Within DFT (PBEsol), Ge2 Hf1 Ti1 (P21/m) is found to have a density of 9.201 g/cm³, a mean distance to the nearest neighbour of 2.611 Å, a lattice constant a of 5.202 Å, a lattice constant b of 3.803 Å, a lattice constant c of 6.780 Å and a β of the conventional cell of 90.44 °. Within mBJ, Ca2AlTaO6 (P4/mmm) is found to have a hole mass (harmonic mean over directions) of 1.387 m_e. K5 Na1 S3 (P-62m) was studied in DFT (PBE), where its lowest optical phonon at the zone centre (negative if imaginary) equals -51.54 cm⁻¹. Within PET-OMAD-S (machine-learned potential), NaCl-type SnS is found to have a shear modulus (Hill average) of 25.06 GPa, a Young's modulus (Hill average) of 66.22 GPa, an elastic constant C11 of 149.5 GPa, an elastic constant C12 of 17.88 GPa, an elastic constant C44 of 11.36 GPa and a Poisson's ratio (Hill average) of 0.321. As measured, SnS (Pnma) has a shear modulus of 23.11 GPa (polycrystal, 97% dense, ultrasonic speeds), a Young's modulus of 39.6 GPa (ultrasonic pulse echo) and a Poisson's ratio of 0.37 (ultrasonic pulse echo).